crystal & space group & system & functional & remark & result & measured \\
\hline
trigonal Cd$_{4}$Hg$_{3}$MgS$_{8}$ & P3m1 & - & HISS & - & theoretical widest gap near the Fermi level 1.766 eV; theoretical gap between filled and empty levels 1.766 eV & - \\
trigonal Mg$_{3}$S$_{4}$Se$_{2}$Zn$_{3}$ & P3m1 & $\mathrm{P_{S}}$ defect (site 3 of 4), 6.25% P substitution & r2SCAN+rVV10 & doubtful: the moment doesn't fit the electron count, so bands are partly filled on this k-mesh & theoretical widest gap near the Fermi level 2.308 eV; theoretical gap between filled and empty levels 0.000 eV & - \\
orthorhombic MoSeTe & Imm2 & - & r²SCAN & - & theoretical widest gap near the Fermi level 0.882 eV; theoretical gap between filled and empty levels 0.882 eV & - \\
double perovskite AlO$_{6}$Sr$_{2}$Ta & Fm$\bar{3}$m & $\mathrm{Sb_{Al}}$ defect, 1 of 4 replaced & RS-DDH & - & theoretical widest gap near the Fermi level 3.357 eV; theoretical gap between filled and empty levels 3.357 eV & - \\
rhombohedral Pb$_{7}$S$_{6}$Se & R$\bar{3}$ & - & DD-RSH-CAM & - & theoretical widest gap near the Fermi level 0.827 eV; theoretical gap between filled and empty levels 0.827 eV & - \\
6H-SZn & P6$_{3}$mc & - & HSE & - & theoretical widest gap near the Fermi level 3.302 eV; theoretical gap between filled and empty levels 3.302 eV & band gap 3.84 eV (6H) \\
LiCl2 & P-1 & - & GW (G0W0 from HSE06) & - & theoretical widest gap near the Fermi level 6.333 eV; theoretical gap between filled and empty levels 6.333 eV & - \\
monoclinic Al$_{5}$As$_{7}$Ga$_{3}$P & Pm & $\mathrm{v_{Al}}^{0}$ defect (site 3 of 5), calculated in a cell of 32 atoms & GGA-PBEsol & - & theoretical widest gap near the Fermi level 1.079 eV; theoretical gap between filled and empty levels 0.000 eV & - \\
orthorhombic Se$_{6}$TeZn$_{7}$ & Imm2 & - & TASK & - & theoretical widest gap near the Fermi level 2.401 eV; theoretical gap between filled and empty levels 2.401 eV & - \\
Cs2PbO2 & P-1 & - & r²SCAN & - & theoretical widest gap near the Fermi level 2.146 eV; theoretical gap between filled and empty levels 2.146 eV & - \\
monoclinic B$_{3}$Ga$_{11}$MgN$_{3}$P$_{12}$ & Cm & - & HSE & - & theoretical widest gap near the Fermi level 1.565 eV; theoretical gap between filled and empty levels 0.000 eV & - \\
monoclinic Li$_{2}$Na$_{2}$O$_{4}$Ru & C2/m & $\mathrm{Ni_{Li}}$ defect, 1 of 6 replaced & HSE & not the ground state & theoretical widest gap near the Fermi level 0.931 eV; theoretical gap between filled and empty levels 0.470 eV; net spin moment of the cell 7 μB; largest spin moment on one atom 1.567 μB & - \\
monoclinic GaI$_{4}$In$_{2}$Na & P2/m & $\mathrm{Na_{Ga}}^{0}$ defect, calculated in a cell of 32 atoms & sX-LDA & - & theoretical widest gap near the Fermi level 1.802 eV; theoretical gap between filled and empty levels 1.802 eV & - \\
rhombohedral CdS$_{5}$SeZn$_{5}$ & R3 & - & r2SCAN+rVV10 & - & theoretical widest gap near the Fermi level 2.307 eV; theoretical gap between filled and empty levels 2.307 eV & - \\
hexagonal AlB$_{2}$N$_{3}$ & P6$_{3}$mc & $\mathrm{In_{Al}}$ defect, 25% In substitution & MS2 & - & theoretical widest gap near the Fermi level 0.588 eV; theoretical gap between filled and empty levels 0.000 eV & - \\
monoclinic Ba$_{2}$LaO$_{6}$Ta & C2/m & - & MN15 & - & theoretical widest gap near the Fermi level 6.745 eV; theoretical gap between filled and empty levels 6.745 eV & - \\
trigonal Hg$_{2}$S$_{5}$SeZn$_{4}$ & P3m1 & $\mathrm{v_{Hg}}^{0}$ defect (site 2 of 2), calculated in a cell of 36 atoms & HSE & doubtful: the moment doesn't fit the electron count, so bands are partly filled on this k-mesh & theoretical widest gap near the Fermi level 1.144 eV; theoretical gap between filled and empty levels 0.000 eV; net spin moment of the cell 0.500 μB; largest spin moment on one atom 0.087 μB & - \\
orthorhombic AuCl$_{3}$Fr$_{4}$ & Cmmm & - & AM05 & - & theoretical widest gap near the Fermi level 3.211 eV; theoretical gap between filled and empty levels 3.211 eV & - \\
cubic perovskite O$_{3}$SrTi & - & $\mathrm{Re_{Sr}}$ defect, 1 of 8 replaced & HSE & doubtful: the cell's symmetry or starting geometry may have kept it from a lower structure & theoretical widest gap near the Fermi level 2.313 eV; theoretical gap between filled and empty levels 2.313 eV; net spin moment of the cell 5 μB; largest spin moment on one atom 4.135 μB & undoped O3SrTi (Pm-3m): band gap 3.2 eV (powder, photoelectrochemical photocurrent spectrum) \\
monoclinic AlAs$_{8}$BGa$_{6}$ & Pm & $\mathrm{Al_{Ga}}^{0}$ defect (site 5 of 6), calculated in a cell of 64 atoms & HSE & - & theoretical widest gap near the Fermi level 1.021 eV; theoretical gap between filled and empty levels 1.021 eV & - \\
tetragonal LiRbSe$_{2}$Zn & I$\bar{4}$m2 & - & HSE & - & theoretical widest gap near the Fermi level 2.934 eV; theoretical gap between filled and empty levels 2.934 eV & - \\
wurtzite-stannite Cu$_{2}$Se$_{4}$SiZn & - & - & HSE & - & theoretical widest gap near the Fermi level 1.684 eV; theoretical gap between filled and empty levels 1.684 eV & band gap 2.2 eV (orthorhombic, wurtzite-derived) \\
MgZnSe2 & P3m1 & Sb substituting for Se (next to 1 Mg and 3 Zn), 1 in 18 & HSE03 & - & theoretical widest gap near the Fermi level 1.510 eV; net spin moment of the cell 1 μB; largest spin moment on one atom 0.254 μB & - \\
KRhSe2 & R-3m & Ba substituting for K, 25% Ba & SCAN & - & theoretical widest gap near the Fermi level 1.015 eV; theoretical gap between filled and empty levels 0.000 eV & - \\